Simulation summary

formula; symmetry; system; theory; remark; highest Γ-point phonon frequency [1/cm]; observed
CdSnO3; Cm; -; SevenNet-0 (machine-learned potential); without LO-TO splitting; 607; -
AgCu; P4/mmm; -; LDA; without LO-TO splitting; 220; -
ordered Hf0.5Zr0.5Se2; P-4m2; -; MACE-MPA-0 (machine-learned potential); without LO-TO splitting; 207; -
Hf3NbC4; Pm-3m; -; PET-OMat-S (machine-learned potential); without LO-TO splitting; 583; -
rock-salt BaSe; -; under uniaxial strain of +3.6% in the [111] direction; AM05; without LO-TO splitting; 99; unstrained BaSe (Fm-3m): highest zone-centre phonon 100 cm⁻¹ (infrared reflection TO mode)
TiMo3Se8; P-6m2; -; optB88-vdW; without LO-TO splitting; 328; -
Y4AlN5; R-3m; -; MACE-MPA-0 (machine-learned potential); without LO-TO splitting; 579; -
ordered Ge0.375Si0.625; P3m1; (0001) plane strained biaxially by -1%; PBEsol; without LO-TO splitting; 493; -
YInN2; P4/mmm; -; PBEsol; without LO-TO splitting; 463; -
YInB2N4; Cm; pressurized to 10 GPa; r²SCAN+rVV10; without LO-TO splitting; 1384; -
IrZrP2; P4/nmm; -; r2SCAN; without LO-TO splitting; 377; -
ice VIII (H2O); I41/amd; +1% biaxial strain in the (001) plane; PBE+D3(BJ); without LO-TO splitting; 3452; unstrained H2O (I41/amd): highest zone-centre phonon 3477 cm⁻¹ (powder, 100 K, Raman scattering)